{"compound": "ordered AlP₀.₇₅As₀.₂₅", "space_group": "Amm2", "system": "biaxially strained by +2% in the (001) plane", "method": "GGA-PBE", "total (electronic + ionic) dielectric constant": 11}
{"compound": "Cu5NiSn2", "space_group": "Pmm2", "method": "SevenNet-0 (machine-learned potential)", "lowest optical phonon frequency at Γ (imaginary shown as negative) [cm⁻¹]": 68.10}
{"compound": "WZ AlAs", "method": "LDA", "remark": "without LO-TO splitting", "highest phonon wavenumber at q = 0 (without LO–TO splitting) [cm⁻¹]": 364, "observed": "AlAs (zinc blende, F-43m): highest zone-centre phonon = 363 cm⁻¹ (Raman)"}
{"compound": "In₇BP₆As₂", "space_group": "Pm", "method": "MACE-MPA-0+D3(BJ) (machine-learned potential)", "E_f [eV atom⁻¹]": -0.1}
{"compound": "orthorhombic La₂Ti₂O₇", "space_group": "Cmc2₁", "method": "HSEsol", "calculated minimum direct band gap [eV]": 4.505, "observed": "La2Ti2O7 (P21): optical gap = 4.0 eV"}
{"compound": "Na₃AsSe₃", "space_group": "P2₁3", "system": "biaxially strained by -2.4% in the (001) plane", "method": "HSE03", "calculated minimum direct band gap [eV]": 2.640}
{"compound": "Co3In2S2", "space_group": "R-3m", "system": "+2.25% shear strain between [0001] and [11-20]", "method": "GGA-PBEsol", "average nearest-neighbor distance ⟨dNN⟩ [Å]": 2.279, "shortest In nearest-neighbour distance [Å]": 2.620, "longest center-to-vertex distance in the In coordination polyhedron [Å]": 2.719}
{"compound": "ordered Ga₀.₅Al₀.₅N", "space_group": "P3m1", "system": "lattice parameters set to InAlN₂ values", "method": "GW (G₀W₀@PBE)", "calculated minimum direct band gap [eV]": 2.240}
{"compound": "tin zinc telluride (SnZnTe₂)", "space_group": "P4/mmm", "method": "LDA", "lowest optical phonon frequency at Γ (imaginary shown as negative) [cm⁻¹]": -68.29}
{"compound": "tungsten sulfide (WS₂)", "space_group": "P6₃/mmc", "system": "+2% [112̄0] uniaxial strain", "method": "GFN1-xTB (tight binding)", "lowest optical phonon frequency at Γ (imaginary shown as negative) [cm⁻¹]": 21.93}
{"compound": "2H-WSSe", "space_group": "P63mc", "system": "-2% biaxial strain in the (0001) plane", "method": "GFN1-xTB (tight binding)", "mean atomic volume [Å³/atom]": 17}
{"compound": "platinum palladium silicide (PtPd₃Si₄)", "space_group": "Pm", "method": "r²SCAN", "electronic density of states near the Fermi level (within about 0.2 eV) [states/eV per atom]": 0.232}
{"compound": "PbSi₅C₅Sn", "space_group": "P3m1", "system": "(0001) plane strained biaxially by +1.6%, remaining dimensions unchanged", "method": "rev-vdW-DF2", "average nearest-neighbor distance ⟨dNN⟩ [Å]": 2.018, "shortest Sn nearest-neighbour distance [Å]": 2.257, "longest center-to-vertex distance in the Sn coordination polyhedron [Å]": 2.257}
{"compound": "hexagonal-diamond Ge", "system": "biaxially strained by -2% in the (0001) plane", "method": "HSE06", "calculated VBM–CBM gap [eV]": 0.2}
{"compound": "Rh-Co-Ag compound RhCo₂Ag", "space_group": "P3m1", "method": "PET-OMat-S (machine-learned potential)", "E_f [eV atom⁻¹]": 0.2}
{"compound": "wurtzite ZnTe", "space_group": "P63mc", "method": "GW (G₀W₀@PBE)", "calculated minimum direct band gap [eV]": 1.950, "observed": "ZnTe (P63mc): band gap = 2.3 eV (nanostructure, micro-photoluminescence of single nanowires at room temperature)"}
{"compound": "ordered InP₀.₅As₀.₅", "space_group": "R3̄m", "method": "GGA-PBEsol", "direction-averaged ρλ [10⁻¹⁶ Ω m²]": 9.733, "ab-plane ρ × λ [10⁻¹⁶ Ω m²]": 9.863, "ρ0λ along c [10⁻¹⁶ Ω m²]": 9.485, "Voigt-Reuss-Hill Poisson ratio ν_VRH": 0.318, "speed of sound (longitudinal, polycrystalline) [km s⁻¹]": 4.309, "polycrystalline transverse sound velocity [km s⁻¹]": 2.227}
{"compound": "TaSbO₅", "space_group": "Amm2", "method": "GGA-PBEsol", "calculated density [g/cm3]": 6.612, "average nearest-neighbor distance ⟨dNN⟩ [Å]": 1.927}
{"compound": "K3Cd2Cl7", "space_group": "I4/mmm", "method": "GGA-PBE", "calculated minimum direct band gap [eV]": 2.825}
{"compound": "niobium tungsten oxide (Nb₃WO₈)", "space_group": "P2/m", "system": "-2% [010] uniaxial strain", "method": "GGA-PBEsol", "mean atomic volume [Å³/atom]": 11}
{"compound": "copper germanide (Cu₂Ge)", "space_group": "P6₃/mmc", "system": "external pressure of 6 GPa", "method": "PET-OMat-S (machine-learned potential)", "mean atomic volume [Å³/atom]": 13}
{"compound": "L12 AuCu₃", "space_group": "Pm3̄m", "system": "+1% [001] uniaxial strain", "method": "GGA-PBEsol", "calculated density [g/cm3]": 12.55, "average nearest-neighbor distance ⟨dNN⟩ [Å]": 2.615, "shortest Au nearest-neighbour distance [Å]": 2.615, "longest center-to-vertex distance in the Au coordination polyhedron [Å]": 2.634, "average strain perpendicular to the loading direction [%]": -0.406}
{"compound": "sodium lanthanum zirconium oxide (NaLaZr₂O₆)", "space_group": "P4/mmm", "method": "r²SCAN", "remark": "doubtful", "hole effective mass mh* harmonically averaged over directions [m₀]": 1.712}
{"compound": "barium lead zirconium oxide (BaPbZr₂O₆)", "space_group": "Pmm2", "system": "biaxially strained by +1% in the (001) plane", "method": "GGA-PBE", "remark": "doubtful", "average electron effective mass [m₀]": 0.72}